Task: estimate the HSE06 result for trigonal Be₅CdTe₆ (P31m, No. 157).
Answer: computed E_gap 2.79 eV

Q: What does SCAN+rVV10 give for tetragonal PtS (P4₂/mmc, No. 131) (-1.6% biaxial strain in the (110) plane)?
A: The V/N is 18.0 Å^3/atom.
In experiments on unstrained PtS (P42/mmc), the volume is 18.36 Å³/atom (diffraction).

Task: estimate the GGA-PBEsol result for trigonal ZnHg₂SeTe₂ (P3m1, No. 156).
Answer: c44 14.74 GPa, ν_VRH 0.344, vL (polycrystal) 3.073 km/s, S-wave velocity of the polycrystalline material 1.500 km/s and Debye temperature ΘD from the average sound velocity 160.8 K

Q: What does GGA-PBEsol give for tetragonal MgCdS₂ (P4̄m2, No. 115)?
A: The V/N is 23.6 Å^3/atom.